Computed values

1. MgGeN2 [R3m], -0.75% biaxial strain in the (0001) plane: revPBE+D3(BJ) computed band gap 0.4 eV [lab value: MgGeN2 (Pna21): band gap = 4.28 eV (film, optical transmittance)]
2. SnHf4GeSi2O16 [P-4m2, no. 115], +0.8% uniaxial strain along [001]: PBEsol computed smallest direct gap 3.606 eV
3. HfMgCu2S4 [P-3m1, no. 164]: MACE-MPA-0 (machine-learned potential) elastic constant C11 65.33 GPa, elastic constant C12 40.11 GPa, elastic constant C13 62.29 GPa, elastic constant C33 210.2 GPa, elastic constant C44 -1.87 GPa
4. Cu4BN2Cl [P4/mmm, no. 123]: PBEsol density 5.764 g/cm³, mean distance to the nearest neighbour 1.864 Å, lattice constant a 3.926 Å, lattice constant c 6.140 Å, mean distance from the Cu site to its 2 nearest neighbours 2.011 Å
5. WC-type MoC: PBEsol density of states within about 0.2 eV of the Fermi level 0.210 states/eV per atom, mean Fermi velocity 5.679 10⁵ m/s
6. GaAuSc [P63mc, no. 186]: PBE density of states within about 0.2 eV of the Fermi level 0.686 states/eV per atom
7. Ru2Co3Au3 [P4mm]: PBEsol volume 14 Å³ per atom
8. Ge2In2O5 [P-3m1, no. 164]: rVV10 (remark: without LO-TO splitting) highest zone-center phonon frequency 463 cm⁻¹
9. ordered Mg0.5Zn0.5O [Cm, no. 8], +4.5% uniaxial strain along [010], other dimensions held: PBE mean electron effective mass 0.25 electron masses
10. rhombohedral AlBiO3: PBE volume 11 Å³ per atom
11. ZrTi3O8 [P-4m2]: GW (G0W0 from PBEsol) computed smallest direct gap 3.874 eV
12. willemite-II Si3N4 [I-43d, no. 220], -3% biaxial strain in the (110) plane: HSE06@PBE computed band gap 5.3 eV [lab value: unstrained Si3N4 (amorphous): band gap = 5.0 eV (stoichiometric)]
13. beta-TaNO [P21/c, no. 14], -3% biaxial strain in the (001) plane: PET-MAD-S 1.6 (machine-learned potential) energy relative to the unstrained cell 36.62 meV/atom, mean in-plane stress, positive in tension -18.88 GPa
14. BaPbO2 [R-3m]: PBEsol density 6.654 g/cm³, mean distance to the nearest neighbour 2.297 Å, lattice constant c 21.40 Å, mean distance from the Pb site to its 2 nearest neighbours 2.182 Å
15. Al3Co6TaTi2 [Pmm2, no. 25]: LDA computed band gap 0.0 eV
16. CuMgSe2 [P3m1, no. 156], +1.5% shear strain between [11-20] and [0001]: PBE computed band gap 0.0 eV